Crystal & Symmetry & Case & Method & Remark & Mean atomic volume [Å3/atom] & experimental value \\
\hline
NiRuSc$_{2}$ & P4/mmm & - & BEEF-vdW & - & 16.3 & - \\
Ga$_{5}$FeLa & P4/mmm & - & PBEsol & not the ground state; doubtful & 18.2 & - \\
Cs2UO2Cl4 & C2/m & +0.75% biaxial strain in the (001) plane & LDA+U & - & 26.6 & unstrained Cs2UO2Cl4 (C2/m): volume = 28.39 Å³/atom (20 K, diffraction) \\
ZrSc$_{4}$S & C2/c & - & PET-MAD-S 1.6 (machine-learned potential) & - & 23.2 & - \\
SnInMgSb & P4mm & - & r2SCAN & - & 25.8 & - \\
AgAuLa & I4mm & - & MACE-MPA-0 (machine-learned potential) & - & 24.4 & - \\
C$_{7}$H$_{12}$Cl$_{6}$N$_{6}$O$_{6}$ & C2 & - & r²SCAN+D4 & - & 11.6 & volume = 12.30 Å³/atom (295 K, diffraction) \\
Al$_{2}$Cu$_{12}$MgLi & Imm2 & (010)-plane biaxial strain: -1.6% & r2SCAN & - & 11.9 & - \\
PtRu$_{4}$Nb$_{3}$ & I4/mmm & - & PBEsol & - & 15.2 & - \\
ZnHg$_{2}$Cd$_{3}$Se$_{6}$ & P3m1 & - & MACE-MPA-0 (machine-learned potential) & - & 29.4 & - \\
B1 indium(III) antimonide & - & under 1 GPa & r2SCAN & - & 27.8 & InSb (F-43m) at ambient pressure: volume = 33.85 Å³/atom (diffraction) \\
ZnPd$_{3}$Y$_{2}$Si$_{4}$ & P$\bar{4}$m2 & (001)-plane biaxial strain: +1% & r2SCAN & - & 17.2 & - \\